Simulation summary

WC predicts that CoFe (C2/m) has an average DOS within approximately ±0.2 eV of the Fermi level of 0.891 states/eV per atom, a DOS spin polarization near E_F of -63.97 % and a largest local spin magnetic moment μ_spin of 2.604 μ_B. Experiment gives CoFe (ordered CsCl type, Pm-3m) an ordered moment of 3.05 μB (for Fe, approximate).
r2SCAN predicts that TiSi2GeO8 (P-1) (at 12 GPa) has a unit-cell parameter a of 4.293 Å, a b of 5.068 Å, a lattice parameter c of 5.078 Å, a ρ_calc of 4.982 g/cm^3, a nearest-neighbor distance averaged over all atoms of 1.776 Å and a minimum first-shell coordination distance d_min of Si of 1.734 Å.
HSE06@PBE predicts that LiZnP (F-43m) (+0.75% uniaxial strain along [110]) has a computed lowest direct band-gap energy E_dir of 2.578 eV.
PBE predicts that In (Im-3m) has a ρ_calc of 6.888 g/cm^3, a nearest-neighbor distance averaged over all atoms of 3.301 Å, a unit-cell parameter a of 3.811 Å and an average distance from the In site to its 8 nearest neighbors of 3.301 Å. In experiments on In (face-centred tetragonal, I4/mmm), the density is 7.29 g/cm³ (293 K, X-ray diffraction).
rev-vdW-DF2 predicts that GeBi4Te7 (P-3m1) (+4.5% shear strain between [11-20] and [1-100]) has a strain-induced change in total energy of 5.930 meV atom⁻¹ and a stress in shear of 1.267 GPa.
PBE+D3(BJ) predicts that Nb2O5 (P21/m) has a unit-cell parameter a of 6.687 Å, a b of 3.806 Å, a lattice parameter c of 7.047 Å, a ρ_calc of 4.922 g/cm^3, a nearest-neighbor distance averaged over all atoms of 1.844 Å and a conventional-cell β of 90.04 degrees. As measured, Nb2O5 (phase not stated) has a density of 4.47 g/cm³ (theoretical (fully dense)).
PBE gives SnCdF4 (R-3m) a computed lowest direct band-gap energy E_dir of 3.176 eV.
PBEsol predicts that CuTa3O8 (Pmmn) has a volume per atom of 13.0 Å^3/atom.
HSEsol gives litharge (PbO) a computed lowest direct band-gap energy E_dir of 3.158 eV. In experiments on PbO (P4/nmm), the smallest direct gap is 2.84 eV (300 K, optical absorption).
r2SCAN gives GeTe (Ibam) (remark: doubtful: it includes the strain energy of another functional's geometry) a formation energy of 0.10 eV/atom. When GeTe (R3m) is measured, the formation enthalpy is -32.64 kJ/mol (298 K).
optB88-vdW predicts that Pt5S4 (P21/c) (remark: doubtful: it includes the strain energy of another functional's geometry) has a formation energy of -0.42 eV/atom.
PBEsol gives chalcopyrite CdSnAs2 (I-42d) (remark: without LO-TO splitting) a highest-frequency Γ mode without LO–TO splitting of 223 cm^-1.
MACE-MPA-0 (machine-learned potential) predicts that NiCuSn2 (P3m1) has a volume per atom of 18.4 Å^3/atom.
PBE predicts that CsLiCrO4 (F-43m) has a unit-cell parameter a of 8.228 Å, a ρ_calc of 3.051 g/cm^3, a nearest-neighbor distance averaged over all atoms of 1.944 Å, a minimum first-shell coordination distance d_min of O of 1.652 Å and a maximum first-shell bond length around oxygen of 1.652 Å.
GFN1-xTB (tight binding) gives ordered Ga0.5Al0.5P (P-4m2) (remark: without LO-TO splitting) a highest-frequency Γ mode without LO–TO splitting of 370 cm^-1.
WC predicts that ScPt2In3 (R3m) has a formation energy of -0.64 eV/atom.
SevenNet-0+D3(BJ) (machine-learned potential) predicts that CaPbZr2O6 (P4/mmm) has a lowest ω_opt(Γ) (< 0 if imaginary) of -203.8 cm^-1.
PBEsol predicts that ordered Ge0.25Si0.75O2 (C2) (+0.8% uniaxial strain along [010]) has a volume per atom of 14.6 Å^3/atom.
RPBE gives an atomically thin sheet of C a lowest ω_opt(Γ) (< 0 if imaginary) of 858.5 cm^-1.
PET-OMat-S+D3(BJ) (machine-learned potential) gives ZrSSe (C2/m) (+1.5% uniaxial strain along [010], other dimensions held) (remark: without LO-TO splitting) a highest-frequency Γ mode without LO–TO splitting of 310 cm^-1.
PBE+D3(BJ) gives Sn5CdO6 (Pmm2) (+0.5% biaxial strain in the (001) plane) a maximum first-shell bond length around cadmium of 2.357 Å and a strain perpendicular to the (001) plane of -0.217 %.
PBE predicts that Hf2Ti3B2C3 (Cm) has a minimum first-shell coordination distance d_min of C of 2.134 Å and a maximum first-shell bond length around carbon of 2.337 Å.
HSE06@PBE gives ZrSiC2 (P3m1) (+3% uniaxial strain along [1-100], other dimensions held) a computed energy gap of 1.45 eV.
LDA gives Au2Ag3Pd3 (P4mm) a volume per atom of 15.4 Å^3/atom.